DFT results

Calculations on Al$_{2}$Ga$_{2}$BAs$_{5}$ [R3m] with rev-vdW-DF2 (remark: doubtful: it includes the strain energy of another functional's geometry) yield a formation energy per atom of -0.20 eV per atom.

With SevenNet-l3i5 (machine-learned potential), we obtain for PtLaGe$_{2}$As [I4mm] (remark: doubtful: it relaxed to a cell whose proportions differ from the given one's by over 8%) a single-crystal elastic constant C11 of 116.7 GPa, a single-crystal elastic constant C12 of 90.86 GPa, a single-crystal elastic constant C13 of 68.20 GPa, a single-crystal elastic constant C33 of 75.75 GPa and a single-crystal elastic constant C44 of -20.22 GPa.

With r²SCAN0, we obtain for CsI$_{2}$Cl [R$\bar{3}$m] a volume per atom of 44.7 Å³/atom.

With PET-OMat-S (machine-learned potential), we obtain for NbNi5 [F-43m] (at 6 GPa) (remark: without LO-TO splitting) a top zone-centre optical mode of 462 cm-1.

With HSE06, we obtain for Cd2Zn2SeTe3 [R3m] a calculated E$_{g}$ of 1.06 eV.

With HSE03+SOC, we obtain for PbSn$_{2}$Ta$_{9}$ [C2/m] (biaxially strained by -1.2% in the (100) plane) a volume per atom of 18.5 Å³/atom.

Calculations on Zn$_{3}$Cd$_{2}$Se$_{3}$Te$_{2}$ [R3m] (biaxially strained by -1% in the (11$\bar{2}$0) plane) with r²SCAN yield a length of lattice vector a of 4.230 Å, a cell length c of 52.05 Å, a crystallographic density D$_{x}$ of 5.587 g/cm³, a mean nearest-neighbour (NN) spacing of 2.541 Å, a d$_{min}$(Te–first shell) of 2.609 Å and a first-shell Te bond distance (max.) of 2.781 Å.

Calculations on Y2C electride [R-3m] with r²SCAN yield a density of states within about 0.2 eV of the Fermi energy of 0.772 states/eV per atom and an average Fermi velocity of 2.291 10⁵ m/s.

Calculations on Ir3Zn [I4/mmm] with PET-OMat-S (machine-learned potential) yield a Voigt–Reuss–Hill shear modulus of 121.1 GPa, an aggregate Young's modulus Y (VRH) of 315.3 GPa, a single-crystal elastic constant C11 of 375.5 GPa, a single-crystal elastic constant C12 of 212.3 GPa, a single-crystal elastic constant C13 of 202.8 GPa and a single-crystal elastic constant C33 of 400.3 GPa.

With rVV10, we obtain for ScSnSbTe4 [R3m] (-1% uniaxial strain along [0001]) an E$_{strain}$ of 0.449 meV atom⁻¹ and a uniaxial tensile stress (negative in compression) of -0.452 GPa.

Calculations on Au$_{2}$CuLa [I4/mmm] with GGA-PBEsol yield a density of states within about 0.2 eV of the Fermi energy of 0.408 states/eV per atom and an average Fermi velocity of 6.803 10⁵ m/s.

Calculations on YNbO4 [F-43m] with BEEF-vdW yield a volume per atom of 32.7 Å³/atom. Measurements on YNbO4 (C2/c) find a volume of 12.22 Å³/atom (diffraction).